Calculated properties

hcp ruthenium in P6_3/mmc, #194, under uniaxial strain of -0.75% in the [11-20] direction; DFT (r2SCAN); V/N: 13.5 Å3/atom [experiment: unstrained Ru (P63/mmc): volume = 13.57 Å³/atom (diffraction)]